Simulation summary

Calculations on Pd2AgGa (P4/mmm) with PET-OMat-S (machine-learned potential) yield a volume of 16 Å³ per atom. With LC-ωPBE, we obtain for CsRbPdH2 (Cmcm) a calculated band gap of 6.2 eV. Calculations on La2Pt3IrSn4 (C222) with DFT-r2SCAN yield a density of states within about 0.4 eV of the Fermi level of 0.554 states/eV per atom. Calculations on ordered In0.75Ga0.25Te (Pmmm) with DFT-PBEsol yield a density of states within about 0.4 eV of the Fermi level of 0.402 states/eV per atom. Calculations on CoGa2 (010) (Fddd) (6.5 Å thick) with DFT-PBEsol yield a surface energy of 1.5 J/m². Calculations on a neutral Hg-on-Sn antisite in Cu2HgSnSe3Te (Cm) (32-atom simulation cell) with DFT-r2SCAN yield a mean outward shift of the defect site's first shell of neighbours of 0.044 Å and a largest shift of a host atom of 0.232 Å. With DFT-HSE06, we obtain for a neutral In interstitial in Co2In3 (P-3m1) (30-atom cell, In-rich) (remark: doubtful: it includes the strain energy of another functional's geometry) a formation energy of 0.4 eV. Calculations on FeNi2 (P-62m) with PBEsol+DMFT yield a largest lasting moment of a d shell in the paramagnet of 2.370 μB and a largest instantaneous moment of a d shell of 2.657 μB. With r2SCAN+D3(BJ), we obtain for ordered Ta0.75Nb0.25Se2 (Imm2) a mean distance from Nb to its 6 nearest neighbours of 2.600 Å. With DFT-HSE06, we obtain for Bi on the Se site (next to 1 Se) in lanthanum diselenide (P2_1/c) (substitution level 1/16) (remark: doubtful) a net spin moment of the cell of 0.500 μB and a largest spin moment on one atom of 0.120 μB. With sX-LDA, we obtain for yttrium tantalate (I4_1md) a calculated smallest direct gap of 4.776 eV. As measured, YTaO4 (C2/c) has a band gap of 5.0 eV (transmittance). With MS-PBEl, we obtain for the (101) surface of L10 VIr (P4/mmm) (8.7 Å film) a density of states within about 0.2 eV of the Fermi level of 0.832 states/eV per atom. Calculations on Sn3SbBi3 (P-1) with HSE12s yield a density of states within about 0.4 eV of the Fermi level of 0.473 states/eV per atom. With DFT-HSE06, we obtain for BaRhBiO6 (11-20) (P312) (10.8 Å thick) an ionization potential of 6.7 eV. With r2SCAN+D3(BJ), we obtain for a two-dimensional crystal of scandium bromide (R-3) (layer count 2) a cleavage energy of 0.2 J/m². Calculations on MnAuGa2 (Pmma) with DFT-r2SCAN yield a net magnetic moment of 0.7 μB per atom. Calculations on CaZnPb (11-20) (P6_3mc) (11.8 Å thick) with DFT (LDA) (remark: doubtful: it includes the strain energy of another functional's geometry) yield a surface energy of 0.9 J/m². Calculations on WRu5 (10-10) (P-62m) (16.3 Å thick) with TM yield a work function of 4.5 eV. Calculations on Ca2AsH (100) (P4/nmm) (8.7 Å thick) with DFT-r2SCAN yield an electron affinity of 1.4 eV. Calculations on Cu2ZnBr4 (101) (I-42m) (10.0 Å thick) with DFT-r2SCAN yield an electron affinity of 3.5 eV. Calculations on CdIn2SiAs4 (I-42m) with vdW-DF-cx yield a bulk modulus of 56 GPa. With r2SCAN+D3(BJ), we obtain for the (10-10) surface of K4ZnSb2 (R-3m) (8.6 Å film) an ionization potential of 2.3 eV. Calculations on AgBi3O4Br2 (Amm2) with DFT-PBEsol yield a formation energy of -1.1 eV per atom. Calculations on Nb2WMo6 (100) (C2/m) (12.1 Å thick) with r2SCAN+SOC (remark: doubtful: it includes the strain energy of another functional's geometry) yield a surface energy of 3.2 J/m². With GFN1-xTB (tight binding), we obtain for NbMoSe4 (Pmma) a volume of 19 Å³ per atom. With DFT-r2SCAN, we obtain for Ge on the N site (next to 1 Al and 3 Ga) in ordered Ga2.5Al0.5N2P (P3) (substitution level 1/12) a net spin moment of the cell of 1 μB and a largest spin moment on one atom of 0.191 μB. Calculations on ordered Cs1.5K0.5LiSb (Pm) with DFT-r2SCAN yield a mean electron effective mass of 0.23 electron masses. Calculations on CaTl2Br4 (100) (C2/m) (12.2 Å thick) with DFT (LDA) (remark: doubtful: it includes the strain energy of another functional's geometry) yield a surface energy of 0.1 J/m². With DFT-HSE06, we obtain for Cd on the Hg site (site 2 of 3) in ordered Mg0.25Hg0.75Te (R3m) (x_Cd = 8.33%) a calculated widest gap near the Fermi level of 0.495 eV and a calculated gap between filled and empty levels of 0.495 eV. With DFT-r2SCAN, we obtain for Au on the Al site in aluminum antimonide (F-43m) (substitution level 1/27) a lattice constant a of 6.178 Å, a mean distance from the doped site to its 4 nearest neighbours of 2.690 Å and a change in volume per atom of 0.033 %. With PET-MAD-S 1.6 (machine-learned potential), we obtain for TaSn2 (0001) (P6_422) (7.4 Å thick) a surface energy of 1.2 J/m². Calculations on a neutral W vacancy (site 4 of 4) in VW4CN4 (P3m1) (40-atom cell, from the pure elements) with LAK (remark: doubtful: it includes the strain energy of another functional's geometry) yield a formation energy of -2.0 eV.